Computed values

Calculations on wurtzite-derived Zn₂PN₃ with rVV10 yield an E_form of -0.4 eV/atom. Calculations on C14 Mn₂Hf with rVV10 yield an E_form of -0.3 eV/atom. In the lab, it shows a formation enthalpy of -60.9 kJ/mol (powder, high-temperature direct synthesis calorimetry). With vdW-DF2, we obtain for NiNb2O6 [Pbcn] a calculated direct gap E_g^dir of 1.54 eV. Measurements on NiNb2O6 (Pbcn) find a band gap of 2.2 eV (columbite-type orthorhombic). With rev-vdW-DF2, we obtain for UO₂ [Fm3̄m] a cell length a of 5.397 angstrom. Experiment gives UO2 (Fm-3m) a = 5.48 Å (fluorite, X-ray diffraction). With r²SCAN, we obtain for Sn₂ZnNa₂S₆ [Fdd2] a V/N of 26 Å3/atom. In the lab, it shows a volume of 25.28 Å³/atom (293 K, diffraction). Calculations on zinc-blende InP [F4̄3m] with r2SCAN+rVV10 yield an elastic constant C33 of 99.7 GPa, an elastic constant C44 of 45.7 GPa and an elastic constant C66 of 45.7 GPa. Experiment gives InP (F-43m) a C44 of 46 GPa. Calculations on SnCs₂P₂Se₆ [P2₁/c] with vdW-DF2 yield a calculated direct gap E_g^dir of 1.37 eV. Experiment gives SnCs2P2Se6 (P21/c) a band gap of 2.06 eV (monoclinic). With vdW-DF-cx, we obtain for perovskite MgKF₃ an orientation-averaged shear modulus G of 46.5 GPa, a tensile modulus (isotropic) of 113 GPa, a polycrystalline Poisson's ratio ν of 0.219, an elastic constant C11 of 130 GPa, an elastic constant C12 of 35.9 GPa and an elastic constant C13 of 35.9 GPa. In experiments on it, the shear modulus is 47 GPa (cubic perovskite), the Poisson's ratio is 0.234 (cubic perovskite, 298 K, Hill average of single-crystal elastic constants, ultrasonic pulse), the C11 is 138 GPa and the C12 is 44.1 GPa (298 K, ultrasonic pulse superposition).